DFT results

HgK2P2Rb2 (R-3m), Al_Hg, 1 in every 4 substituted by r2SCAN -> unit-cell parameter a 5.772 Å, unit-cell parameter c 27.87 Å, average of the 2 shortest interatomic distances from the doping site 2.214 Å, change in cell volume per atom 0.643 %
ScTe2Tl (R-3m) by r2SCAN -> unit-cell parameter a 4.259 Å, unit-cell parameter c 24.33 Å; vs experiment: a = 4.213, c = 24.099 Å (powder)
CGeNbZr (P-3m1) by r2SCAN -> unit-cell parameter a 3.298 Å, unit-cell parameter c 13.10 Å, mass density 7.233 g/cm3, mean nearest-neighbour (NN) spacing 2.384 Å, min. internuclear distance 2.219 Å
D03-ordered triiron aluminide, Co_Fe (next to 8 Fe), 1 in every 24 substituted by r2SCAN -> unit-cell parameter a 5.782 Å, average of the 8 shortest interatomic distances from the doping site 2.472 Å, change in cell volume per atom -0.196 %
Co8MoNb3 (P3m1) by r2SCAN -> unit-cell parameter a 4.771 Å, unit-cell parameter c 7.828 Å
Ni2O7Y2 (Fd-3m), N_O (next to 2 Ni), 1 in every 28 substituted by r2SCAN -> unit-cell parameter a 9.820 Å, average of the 2 shortest interatomic distances from the doping site 1.841 Å, change in cell volume per atom 0.402 %
NiCu5 (Amm2) by r2SCAN -> unit-cell parameter a 4.125 Å, lattice parameter b 2.518 Å, unit-cell parameter c 12.99 Å, mass density 9.264 g/cm3, mean nearest-neighbour (NN) spacing 2.490 Å, min. internuclear distance 2.480 Å
CuMgO2 (Cmme), Au_Cu, 1 in every 8 substituted by r2SCAN -> unit-cell parameter a 6.110 Å, lattice parameter b 8.298 Å, unit-cell parameter c 3.059 Å, average of the 4 shortest interatomic distances from the doping site 2.099 Å, change in cell volume per atom 3.465 %
GeSi7 (P1), P_Si (site 6 of 14), 1 in every 28 substituted by r2SCAN -> unit-cell parameter a 3.868 Å, lattice parameter b 8.623 Å, unit-cell parameter c 10.19 Å, average of the 4 shortest interatomic distances from the doping site 2.361 Å, change in cell volume per atom -0.726 %
CaPt3B (P4mm), S substituting for B, 1 in 8 by r2SCAN -> unit-cell parameter a 3.991 Å, unit-cell parameter c 5.015 Å, average of the 5 shortest interatomic distances from the doping site 2.295 Å, change in cell volume per atom 1.735 %
N4Sc4Ti (I4/m) by r2SCAN -> unit-cell parameter a 7.016 Å, unit-cell parameter c 4.499 Å, mass density 4.255 g/cm3, mean nearest-neighbour (NN) spacing 2.129 Å, min. internuclear distance 2.127 Å
Fe4HfTa (F-43m), Al_Fe, 1 in every 16 substituted by r2SCAN -> unit-cell parameter a 6.949 Å, average of the 6 shortest interatomic distances from the doping site 2.495 Å, change in cell volume per atom 0.706 %